DFT results

When NbIn in P21/m is calculated with r2SCAN, the theoretical band-gap energy is 0.00 eV.
When ZrTi2Ru3 in P4/mmm is calculated with optB88-vdW, the D(E) averaged from about 0.2 eV below to about 0.2 eV above E_F is 0.302 states/eV per atom.
We ran PBEsol on AgGa2AsSe2 in I-4m2, tetragonal and found that its bulk elastic modulus is 62 GPa.
We ran PET-OMat-S (machine-learned potential) on La2Pd2Sn in Immm, orthorhombic and found that its bulk elastic modulus is 71 GPa.
When RbTlS2 in P-6m2, hexagonal is calculated with SCAN+rVV10, the enthalpy of formation is -0.74 eV per atom.
When Ta2Hf5 in I4/mmm, tetragonal is calculated with r2SCAN, the lowest optical phonon frequency at Γ (imaginary shown as negative) is 51.97 cm⁻¹.
When Sc4CS2 in Cmmm, orthorhombic (lattice parameters set to Y4CS2 values) is calculated with r2SCAN, the D(E) averaged from about 0.2 eV below to about 0.2 eV above E_F is 0.765 states/eV per atom.
We ran r2SCAN on Ba4Se3Te in I4/mmm, tetragonal ([110] axis strained uniaxially by +1%) and found that its mean atomic volume is 38.8 Å^3/atom.
We ran PBEsol on ZnPbHg2SeTe3 in Pmm2, orthorhombic (lattice parameters set to ZnCdHg2SeTe3 values) and found that its lowest optical phonon frequency at Γ (imaginary shown as negative) is -31.36 cm⁻¹.
When HgPbCl6 in R-3 (on the lattice of HgSnCl6) is calculated with PBEsol, the lowest optical phonon frequency at Γ (imaginary shown as negative) is 37.77 cm⁻¹.
In experiments on unstrained Li (Im-3m), the plasma energy is 6.4 eV (by fitting optical data). We ran PBEsol on body-centered cubic lithium metal ([001] axis strained uniaxially by +2.4%) and found that its D(E) averaged from about 0.2 eV below to about 0.2 eV above E_F is 0.482 states/eV per atom, its average Fermi velocity is 8.340 10⁵ m/s, its intraband plasma frequency ω_p (isotropic average) is 6.721 eV, its ab-plane unscreened plasma frequency is 6.732 eV, its unscreened plasma frequency along c is 6.697 eV and its direction-averaged ρλ is 9.401 10⁻¹⁶ Ω m².
When BeZnTe2 in R3m, rhombohedral (under biaxial strain of +4.5% in the (0001) plane) is calculated with PET-OMAD-S (machine-learned potential), the κ_l,avg (300 K) is 15.25 W/m-K, the phonon thermal conductivity κ_ph in the plane normal to c at 300 K is 15.38 W/m-K, the phonon thermal conductivity along the c-axis at 300 K is 14.99 W/m-K and the average lattice thermal conductivity of the isotopically pure crystal at 300 K is 16.11 W/m-K.
When KIBr2 in P6_3/mmc, hexagonal is calculated with r2SCAN, the mean clamped-ion dielectric constant is 2.855, the directionally averaged long-wavelength refractive index is 1.690 and the birefringence Δn (n_e − n_o) is 0.635.
When VWRhAu in Pmmm, orthorhombic is calculated with mBEEF, the theoretical band-gap energy is 0.00 eV.
We ran PET-OMAD-S (machine-learned potential) on Sn2Ge3C in Cm, monoclinic and found that its lowest optical phonon frequency at Γ (imaginary shown as negative) is 61.37 cm⁻¹.
We ran HSE06 on Sc4BiSb3 in Cmmm, orthorhombic (remark: without LO-TO splitting) and found that its highest phonon wavenumber at q = 0 (without LO–TO splitting) is 249 cm⁻¹.